1T-TiS2 [P-3m1], Bi substituting for Ti, 1 in 9
functional: rev-vdW-DF2
substitution energy E_sub: 5.14 eV

Cd2Zn2SeS3 [Fmm2]
functional: PW91
remark: doubtful: it includes the strain energy of another functional's geometry
enthalpy of mixing ΔH_mix from the P-4m2 end members CdZnS2 and CdZnSe2: 4.186 meV per atom

Mg4STe3 [P3m1], Sb substituting for Te (site 2 of 3), 1 in 12
functional: WC
remark: doubtful: the moment doesn't fit the electron count, so bands are partly filled on this k-mesh
net μ_spin per cell: 0.674 μ_B
maximum site-projected spin moment: 0.166 μ_B

ordered Sn0.5Ge0.5 [P63mc], (10-10) face, slab thickness 3.7 Å, H-passivated
functional: r2SCAN
theoretical band-gap energy: 1.60 eV

Hf2ZrTaSe8 [P2/m], Sn_Hf center (site 2 of 2), 1 out of 4
functional: PBE+D3(BJ)
length of lattice vector a: 6.372 Å
length of lattice vector b: 3.672 Å
lattice parameter c: 12.12 Å
mean distance between the dopant and its 6 nearest neighbours: 2.716 Å
change in average atomic volume: 1.668 %

Sb2SeTe2 [Cm]
functional: PBE
remark: without LO-TO splitting
maximum zone-center phonon frequency (no LO-TO splitting): 176 1/cm
measured: Sb2SeTe2 (rhombohedral tetradymite-type, R-3m): highest zone-centre phonon = 168 cm⁻¹ (300 K, polarised micro-Raman)

Li6PtPb2 [P-62m], Ge_Pb center, 1 out of 6
functional: PBE
remark: doubtful: it includes the strain energy of another functional's geometry
substitution energy E_sub: -0.22 eV

In2S3 [R-3c], Hg substituting for In, 1 in 12
functional: r2SCAN
remark: doubtful: it includes the strain energy of another functional's geometry
substitution energy E_sub: 2.77 eV